Calculated properties

When InGeAsO6 (P42nm) is calculated with r2SCAN+rVV10, the net spin moment is 0.0 μB/atom.
We ran r2SCAN+rVV10 on KLi8Ba15Sc8Si16 (P1, triclinic) and found that its V/N is 28 Å3/atom.
We ran the study of doping limits (r2SCAN, against HSE06's band edges) on Cu2CdSnSeS3 (Cm, monoclinic) and found that its depth of the n-type pinning level below the bottom of the conduction band is 0.15 eV, its VBM-referenced Fermi energy at the hole-doping limit is 0.24 eV and its larger of the n-type and p-type doping limits is 0.24 eV.
When Mn2FeGa3 intermetallic (P4/mmm, tetragonal) is calculated with r2SCAN, the shear modulus G is 64 GPa and the Young's modulus is 162 GPa.
We ran r2SCAN on TaMnAl intermetallic (Cmcm, orthorhombic) and found that its net spin moment is 0.0 μB/atom.
We ran r2SCAN on Ti3TaNi12 intermetallic (Im-3m, cubic) and found that its r.m.s. velocity on the Fermi surface is 2.40 10⁵ m/s, its plasma frequency along the a axis is 3.00 eV, its plasma frequency for light polarized along b is 3.00 eV and its c-axis plasma energy ħω_p is 3.00 eV.
We ran r2SCAN on copper molybdenum oxide (Cu2Mo4O13) (P-1, triclinic) and found that its volumetric mass density is 4.51 g/cm³, its E_compound − E_competing phases is 21 meV/atom and its cohesive energy (E_coh) is 5.35 eV atom⁻¹.
When ZrGeO3 (R-3, rhombohedral) is calculated with HSE06, the calculated band gap E_g is 2.9 eV.
We ran r2SCAN on Cs2ZrTe3O12 (P4332) and found that its net spin moment is 0.0 μB/atom.
We ran r2SCAN on a (010) slab of HfFeCo intermetallic (Imma, orthorhombic) and found that its surface energy γ is 2.6 J/m².
When yttrium titanium oxide (Y3TiO6) (Ia-3, cubic) is calculated with r2SCAN+U, the bulk modulus B is 154 GPa.
When tantalum rhenium carbide (TaRe2C2) (R-3m, rhombohedral) is calculated with a learned potential, on a structure that the potential relaxed and DFT didn't, the volume of the MLFF-optimized structure without DFT optimization is 11.39 Å3/atom, the ΔE_f with both energy and relaxation from an ML potential instead of DFT is -0.161 eV atom⁻¹ and the MLIP energy above competing phases (MLIP-relaxed structure, no DFT relaxation) is 161 meV/atom.
We ran r2SCAN on X2-Dy2SiO5 and found that its volumetric mass density is 7.05 g/cm³ and its E_compound − E_competing phases is 37 meV/atom.
We ran HSE06 on ZnTe2O6 (Pbcn) and found that its enthalpy of formation is -1.0 eV atom⁻¹.
As measured, PbO (phase not stated) has a formation enthalpy of -217 kJ/mol, or -1.12 eV/atom (298 K). We ran HSE06+D3 on PbO (P4/n) and found that its enthalpy of formation is -1.0 eV atom⁻¹.
When tantalum tungsten molybdenum oxide (Ta2WMo2O14) (P1, triclinic) is calculated with r2SCAN+rVV10, the net spin moment is 0.0 μB/atom.
We ran r2SCAN on Ca3MgHfSi3O12 (Ia-3, cubic) and found that its enthalpy of formation is -3.3 eV atom⁻¹.
We ran a hybrid's calculation of manganese's light (HSE06 ΔSCF on r2SCAN+U's structure, scaled to measurement) on anhydrous magnesium sulfate (I-4, tetragonal) and found that its photon energy of Mn(II) emission is 2.37 eV.
We ran r2SCAN on Cs3CuMgSF4 (P21/m, monoclinic) and found that its bulk modulus B is 13 GPa.
When KMgBi (P63/mmc) is calculated with r2SCAN, the bulk modulus B is 20 GPa.
When lanthanum protactinium oxide (LaPaO4) (I41/amd, tetragonal) is calculated with HSE06, the calculated direct band gap is 4.66 eV and the E_compound − E_competing phases is 39 meV/atom.
Experimentally, V2O5 (Pmmn) has a bulk modulus of 50 GPa. When divanadium pentoxide (P21/m, monoclinic) is calculated with r2SCAN+U+rVV10, the bulk modulus B is 54 GPa.
When CaRhO3 (I4/m) is calculated with HSE06 (remark: the magnetic order is undecided), the highest magnetic moment on any atom is 0.54 μ_B, the net magnetization is 0.20 T and the energy gain of the FM state over the most stable alternative spin configuration is -1 meV per magnetic atom.
When scandium aluminum oxide (ScAl3O6) (R3, rhombohedral) is calculated with TASK, the calculated E_g^dir − E_g (TASK) is 0.15 eV.
We ran r2SCAN+U on MnFeTiSb2(PO4)6 (P1, triclinic) (remark: the magnetic order is undecided) and found that its highest magnetic moment on any atom is 4.36 μ_B, its net magnetization is 0.24 T and its energy gain of the FM state over the most stable alternative spin configuration is -1 meV per magnetic atom.
We ran r2SCAN+rVV10 on Cs2In2Sb2As (P21/c, monoclinic) and found that its net spin moment is 0.0 μB/atom.
When TlMg3Te24O52 (R3, rhombohedral) (no spin) is calculated with r2SCAN, the volumetric mass density is 5.85 g/cm³ and the cohesive energy (E_coh) is 3.82 eV atom⁻¹.
We ran r2SCAN+rVV10 on MgHf2N2Se2 (R-3m, rhombohedral) and found that its bulk modulus B is 131 GPa.
We ran HSEsol on KY2AuO4 (P-3m1) and found that its V/N is 16 Å3/atom.
When Ta3MoS8 (P63/mmc) is calculated with r2SCAN+rVV10, the volumetric mass density is 6.51 g/cm³, the E_compound − E_competing phases is 9 meV/atom, the cohesive energy (E_coh) is 5.78 eV atom⁻¹ and the electronic density of states at the Fermi level N(E_F) is 0.40 per eV per atom.
When Li8MgNi intermetallic (P4/nmm, tetragonal) is calculated with r2SCAN, the highest magnetic moment on any atom is 0.38 μ_B, the net magnetization is 0.00 T, the abs((N_↑ − N_↓)/(N_↑ + N_↓)) at E_F is 0.00 % and the energy gain of the FM state over the most stable alternative spin configuration is -5 meV per magnetic atom.
We ran r2SCAN on calcium tin fluoride (CaSnF6) (Fm-3m, cubic) and found that its V/N is 19 Å3/atom.